First-principles data

With DFT-PBEsol, we obtain for merenskyite (palladium ditelluride) (biaxially strained by +3% in the (101̄0) plane) a volume of 24.8 Å³/atom. Experiment gives unstrained PdTe2 (P-3m1) a volume of 23.90 Å³/atom (113 K, diffraction).
With DFT-PBEsol, we obtain for ordered Ga₀.₇₅Al₀.₂₅P₀.₂₅Sb₀.₇₅ in #160 a volume of 26.6 Å³/atom.
Calculations on lead zinc tungstate in #225 with PET-OMAD-S (machine-learned potential) yield a volume of 12.7 Å³/atom.
Calculations on Zr in Fm-3m with PET-OMat-S (machine-learned potential) yield a volume of 23.2 Å³/atom. In the lab, Zr (Im-3m) shows a volume of 23.72 Å³/atom (diffraction).
With DFT-PBEsol, we obtain for ordered Ba₀.₅Sr₀.₅HgSb in #164 (at 2 GPa) a volume of 29.0 Å³/atom.
With r2SCAN+rVV10, we obtain for Ti₈Si₂C₃N in #8 a volume of 12.5 Å³/atom.
Calculations on NaCaLuF₆ in #143 with DFT-PBEsol yield a volume of 11.8 Å³/atom.
Calculations on neodymium copper oxide in #139 (at 3 GPa) with DFT-PBEsol yield a volume of 12.5 Å³/atom. When Nd2CuO4 (I4/mmm) at ambient pressure is measured, the volume is 13.53 Å³/atom (diffraction).
With DFT-PBEsol, we obtain for AgNbWO6 in P-421m a volume of 12.7 Å³/atom.
With DFT-r2SCAN, we obtain for InGa₄P₂N₂Sb in #8 (at 7.5 GPa) a volume of 17.4 Å³/atom.
With DFT-PBEsol, we obtain for Al₃B₃N₄As₂ in #156 a volume of 10.8 Å³/atom.
Calculations on ordered Mg₀.₇₅Hg₀.₂₅S in #25 with DFT-PBEsol yield a volume of 23.2 Å³/atom.
With DFT-PBEsol, we obtain for La₅Ga₄ in #12 a volume of 26.8 Å³/atom.
Calculations on Y₂SnTe₄ in #8 (at 0.5 GPa) with DFT-HSE06 yield a volume of 34.5 Å³/atom.
Calculations on Co₂NiAl₅ in #107 (-2.4% axial strain in the [100] direction) with DFT-PBEsol yield a volume of 12.4 Å³/atom.
Calculations on Pd2GeSi in Pmma with DFT-PBEsol yield a volume of 14.7 Å³/atom.
Calculations on Ag₄Cu₃Al in #139 with EAM (force field) yield a volume of 15.4 Å³/atom.
With DFT-PBEsol, we obtain for La₃Cu in #62 (biaxially strained by +1.5% in the (001) plane) a volume of 29.7 Å³/atom.
With GFN1-xTB (tight binding), we obtain for Rh in Fm-3m (-1% biaxial strain in the (110) plane) a volume of 14.1 Å³/atom. As measured, unstrained Rh (Fm-3m) has a volume of 13.75 Å³/atom (diffraction).
With MACE-MPA-0 (machine-learned potential), we obtain for Fe₄Ga₃Si in #229 a volume of 11.8 Å³/atom.
Calculations on Ag₂ZnSiSSe₃ in #8 with PET-OMAD-S (machine-learned potential) yield a volume of 22.7 Å³/atom.
With DFT-PBEsol, we obtain for rutile niobium(IV) oxide in #136 a volume of 11.6 Å³/atom. In experiments on NbO2 (I41/a), the volume is 11.69 Å³/atom (diffraction).
Calculations on Hg₅Sn₂S₇ in #12 (at 2 GPa) with DFT-r2SCAN yield a volume of 21.2 Å³/atom.
Calculations on Ga₃In₄As₄Sb₃ in #160 with PET-OMat-S+D3(BJ) (machine-learned potential) yield a volume of 28.7 Å³/atom.
Calculations on CaPt₂Al in #123 with SevenNet-l3i5 (machine-learned potential) yield a volume of 17.6 Å³/atom.
Calculations on Na₂MnSnO₄ in #10 (antiferromagnetic order between adjacent (001) planes) with DFT-PBEsol yield a volume of 11.9 Å³/atom.
With r2SCAN+D3(BJ), we obtain for W₃TaS₂Se₄Te₂ in #156 (P3m1 configuration, 0% heteroatomic pairs) a volume of 21.3 Å³/atom.
Calculations on NaCuNiSe2 in Cm with DFT-r2SCAN yield a volume of 18.6 Å³/atom.
Calculations on CaTiCl6 in R-3 with SevenNet-l3i5 (machine-learned potential) yield a volume of 26.5 Å³/atom.
Calculations on C₄Si in #160 (+2.4% axial strain in the [0001] direction) with MEAM (force field) yield a volume of 7.0 Å³/atom.
With DFT-r2SCAN, we obtain for AlBN₂ in #156 a volume of 8.2 Å³/atom.
Calculations on Cs₂NaYbI₆ in #225 with SevenNet-0 (machine-learned potential) yield a volume of 48.5 Å³/atom.